formula & space group & system & functional & remark & result & lab value \\
\hline
Zr2Nb3N5 & R-3m & - & DFT (LDA) & - & theoretical E_gap 0.00 eV & - \\
antifluorite Li2Te & Fm-3m & at 2 GPa & DFT (PBEsol) & - & theoretical lowest direct band-gap energy E_dir 3.400 eV & - \\
PdSi & F-43m & - & DFT (PBEsol) & - & atomic volume 19.5 Å^3/atom & PdSi (Pnma): volume 14.65 Å³/atom (diffraction) \\
VAsF & Cmmm & - & DFT (PBEsol) & - & density of states within about 0.4 eV of the Fermi energy 0.488 states/eV per atom; largest atomic spin magnetic moment 1.577 μ_B & - \\
Cu3In2AlO6 & C2/m & uniaxially strained by +4.5% along [001] & PBEsol+D3 & - & energy relative to the unstrained structure 4.750 meV atom⁻¹; uniaxial stress (tension positive) 2.938 GPa & - \\
RbMoRuAs2 & I-4m2 & +2.4% uniaxial strain along [110] & DFT (PBE) & - & atomic volume 23.6 Å^3/atom & - \\
TiMoGeSi3 & C2 & -1.5% biaxial strain in the (001) plane & PET-MAD-S 1.6 (machine-learned potential) & - & energy relative to the unstrained structure 6.210 meV atom⁻¹; average in-plane normal stress (+ tensile, − compressive) -4.918 GPa & - \\
Sc2Ge2Te5 & P-3m1 & - & rev-vdW-DF2 & - & conduction-band effective mass 0.50 m₀ & - \\
Pd3Ni3GeSi2 & P-6 & - & MACE-MPA-0 (machine-learned potential) & - & atomic volume 13.0 Å^3/atom & - \\
HfPdSe4 & P2/m & biaxial ε∥ = +3%, (100) plane & rev-vdW-DF2 & - & cell length a 5.677 Å; unit cell dimension b 3.865 Å; c 6.354 Å; ρ_calc 7.159 g/cm³; average distance from each atom to its closest neighbor 2.602 Å; minimum distance from Hf to its nearest neighbors 2.667 Å & - \\
KTlCl2 & P-3m1 & - & DFT (PBE) & - & formation energy per atom -1.72 eV per atom & - \\
GaInAsBi & R3m & - & DFT (PBE) & - & atomic volume 31.5 Å^3/atom & - \\
Mn5Se8 & C2/m & - & DFT (r2SCAN) & doubtful: it includes the strain energy of another functional's geometry & formation energy per atom -0.57 eV per atom & - \\
6H-SiC & P6_3mc & initial space group P63mc, form 2 & GFN1-xTB (tight binding) & - & energy difference ΔE with respect to the zincblende phase 14.24 meV atom⁻¹ & - \\
MoSSe & - & 2D sheet, biaxial in-plane strain ε = +4.8% & PET-OMAD-S (machine-learned potential) & without LO-TO splitting & highest optical phonon frequency at Γ 405 cm⁻¹ & - \\
Sn4C9Si3 & P3m1 & - & DFT (PBE) & - & density of states within about 0.4 eV of the Fermi energy 0.165 states/eV per atom & - \\